1. tetragonal Sr2Pd4P3 (space group I-4m2): PBEsol elastic stiffness constant C33 196.9 GPa, elastic stiffness constant C44 42.13 GPa, isotropic Poisson ratio (VRH) 0.328, polycrystalline longitudinal sound velocity 4.952 km s⁻¹, shear sound speed (polycrystalline) 2.507 km s⁻¹, Debye characteristic temperature from elastic data 316.4 K
2. hexagonal Ta7NbN8 (space group P-6m2): r²SCAN mass density 14.40 g/cm³, average nearest-neighbor distance 2.204 Å, a-axis lattice constant 5.901 Å, c-axis length 5.626 Å, average distance from Nb to its 6 nearest neighbors 2.223 Å, average distance from Ta to its 6 nearest neighbors 2.207 Å
3. V2Pd (space group Fmmm): r²SCAN volume per atom 13.9 Å³/atom
4. Cs4PbGe3Sb4 (space group Cm): r²SCAN volume per atom 38.4 Å³/atom
5. In2S3 (space group Cc): PBEsol volume per atom 25.4 Å³/atom; vs measured: In2S3 (R-3c): volume 21.83 Å³/atom (diffraction)
6. monoclinic InGa4AlSb6(010) slab (space group Cm), 19.6 Å film: BLYP ionization potential 4.29 eV
7. monoclinic SrSbO2Cl(010) slab (space group P2_1/m), 6.2 Å film: HSEsol calculated band-gap energy 4.46 eV
8. rhombohedral SnHgS2(11-20) slab (space group R-3m), 7.3 Å film: PET-OMAD-S (machine-learned potential) surface energy per unit area 0.40 J m-2
9. tetragonal VRu4Ge3 (space group I4/mmm): LDA near-Fermi-level density of states (DOS, window half-width ≈ 0.4 eV) 0.616 states/eV per atom, spin polarization around the Fermi energy 42.10 %, highest spin magnetic moment among all atomic sites 0.745 Bohr magnetons
10. Sc4AsTe3 (space group I4/mmm): vdW-DF3-opt2 near-Fermi-level density of states (DOS, window half-width ≈ 0.2 eV) 0.550 states/eV per atom
11. tetragonal CuInSn(100) slab (space group P4/nmm), 11.2 Å film: HSE06 WF 4.30 eV
12. hexagonal MgO(11-20) slab (space group P6_3mc), 8.1 Å film: PBEsol CBM depth below vacuum 2.66 eV; vs measured: MgO (Fm-3m): electron affinity 0.85 eV
13. Mg5S4Se (space group I4/mmm), (100) surface, 7.4 Å film: HSE06 ionization potential 5.21 eV
14. tetragonal Hf2NbMn3 (space group P4/mmm): r²SCAN volume per atom 15.6 Å³/atom
15. cubic LiScAuAl (space group F-43m), Lu dopant on a Sc site, 1 in 8: optPBE-vdW calculated largest energy gap near the Fermi level 0.345 eV, calculated HOMO-LUMO energy gap ΔEHL 0.345 eV
16. UMn4P2 (space group P42/mnm): PBEsol+SOC calculated band-gap energy 0.00 eV
17. orthorhombic PdSn(110) slab, 8.3 Å film: PBEsol near-Fermi-level density of states (DOS, window half-width ≈ 0.2 eV) 0.458 states/eV per atom
18. tetragonal TiTaRu6 (space group P4/mmm), neutral C interstitial, 32-atom cell, from the pure elements: HSE06 (remark: doubtful: it includes the strain energy of another functional's geometry) defect formation enthalpy ΔHf -1.40 eV
19. tetragonal Y2PdGe2 (space group P4/mbm), neutral Pd antisite on the Y site, 30-atom cell: rev-vdW-DF2 near-Fermi-level density of states (DOS, window half-width ≈ 0.4 eV) 0.561 states/eV per atom
20. tetragonal LaCuAlSi2(100) slab (space group I-4m2), 6.1 Å film: r²SCAN+SOC WF 3.79 eV
21. Pt4Ni3Cu9 (space group Amm2), neutral Pt vacancy (next to 10 Cu and 2 Ni), 32-atom cell: r²SCAN+rVV10 near-Fermi-level density of states (DOS, window half-width ≈ 0.4 eV) 0.602 states/eV per atom, spin polarization around the Fermi energy -39.40 %, net spin magnetic moment per cell 5.756 Bohr magnetons, highest spin magnetic moment among all atomic sites 0.828 Bohr magnetons
22. cubic CaSiO3 perovskite: evGW0@r²SCAN calculated largest energy gap near the Fermi level 6.796 eV, calculated HOMO-LUMO energy gap ΔEHL 6.796 eV
23. orthorhombic Cu2HgGeSe3Te (space group Amm2): HSE06 calculated band-gap energy 0.20 eV
24. hexagonal ZrNbAlC (space group P6_3mc), Mo dopant on a Nb site, 1 in 8: PBEsol+DMFT largest lasting magnetic moment of any d shell in the paramagnetic regime 0.094 Bohr magnetons, instantaneous d-shell moment (maximum over sites) 1.759 Bohr magnetons
25. orthorhombic TaIrSi (space group Pnma): vdW-DF3-opt1 near-Fermi-level density of states (DOS, window half-width ≈ 0.4 eV) 0.319 states/eV per atom
26. orthorhombic CsTlCu2Cl4 (space group I222): HSE06 calculated direct band gap 4.345 eV
27. monoclinic Y2Ni6AlTl3 (space group C2/m): PBEsol near-Fermi-level density of states (DOS, window half-width ≈ 0.4 eV) 0.856 states/eV per atom, mixing energy relative to YNi3Al2 and YNi3Tl2 in the Cmmm structure 3.461 meV/atom
28. YCoF5 (space group C2/c), neutral Co-on-Y antisite, 28-atom cell: SOGGA net spin magnetic moment per cell 16 Bohr magnetons, highest spin magnetic moment among all atomic sites 2.854 Bohr magnetons
29. Rh2InSn (space group I4/mmm), (100) surface, 4.4 Å film: HSE06 (remark: doubtful: it includes the strain energy of another functional's geometry) surface energy per unit area 1.20 J m-2
30. cubic VCo3 (space group Pm-3m), W dopant on a vanadium site, 1 in 8: r²SCAN+SOC substitution energy E_sub 0.63 eV
31. LaAgOSe (space group P4/nmm), neutral Ag vacancy, 32-atom cell: r²SCAN avg. 1NN radial relaxation around the defect (+ outward, − inward) -0.101 Å, largest displacement magnitude among host-lattice atoms 0.182 Å
32. monoclinic Hf3Ti2S10 (space group C2/m), freestanding sheet, 2 layers: BEEF-vdW ionization potential 6.49 eV